Calculated properties

DFT-PBE run on B20 rhenium monosilicide, (001)-oriented surface, 9.5 Å thick finished: vacuum work function = 4.70 eV
DFT-r2SCAN run on zinc blende niobium mononitride [No. 216], (110)-oriented surface, 8.4 Å thick finished: vacuum work function = 4.25 eV [lab value: NbN (phase not stated): work function 3.92 eV]
DFT-PBEsol run on PtCo, (11-20)-oriented film, parent-cubic {110} orientation, with a thickness of about 8 Å finished: vacuum work function = 4.96 eV
DFT-PBEsol run on cubic BiMg3 [No. 221], (111)-oriented surface, 7.9 Å thick finished: vacuum work function = 3.69 eV
DFT-PBEsol run on Ni2GeSi [Pmm2], (110) surface, 6.9 Å film finished: vacuum work function = 4.66 eV
DFT-PBEsol run on tetragonal CoLaSi [No. 129], (100)-oriented surface, 10.0 Å thick finished: vacuum work function = 2.99 eV [lab value: CoLaSi (P4/nmm): work function 2.7 eV]
DFT-PBE run on TiNbC2 [R-3m], (11-20) surface, 6.2 Å film finished: vacuum work function = 3.92 eV
DFT-PBEsol run on platinum ditelluride (PtTe2), (10-10)-oriented film, film thickness ~14 Å finished: vacuum work function = 4.85 eV
DFT-PBEsol run on monoclinic Cu2Co [No. 12], (100)-oriented surface, 12.2 Å thick finished: vacuum work function = 5.08 eV
PBE+D3(BJ) run on rhombohedral tantalum(IV) sulfide (TaS2) [No. 166], 2D sheet, 4-layer finished: vacuum work function = 5.07 eV [lab value: TaS2 (P63/mmc): work function 5.6 eV]
DFT-PBEsol run on WSeTe, bismuth replacing tungsten (Bi_W) in a sheet, 1 out of 12 finished: vacuum work function = 4.63 eV
DFT-PBEsol run on ScSb3Se2Te4, neutral vacant antimony site (Va_Sb) (site 3 of 3) in a sheet, 20-atom host supercell (remark: doubtful) finished: vacuum work function = 5.05 eV
DFT-PBEsol run on monoclinic Co2Pd3CrO6 [No. 12], (010)-oriented surface, 8.5 Å thick finished: vacuum work function = 4.54 eV
vdW-DF run on PdNiSi2 [Pmn21], (010) surface, 10.7 Å film finished: vacuum work function = 4.68 eV
DFT-PBEsol run on BiSnSbS4, neutral vacant antimony site (Va_Sb) in a sheet, 28-atom host supercell (remark: doubtful) finished: vacuum work function = 5.51 eV
r2SCAN+rVV10 run on C14 Co2Ta [No. 194], (10-10)-oriented surface, 8.3 Å thick (remark: doubtful) finished: vacuum work function = 4.38 eV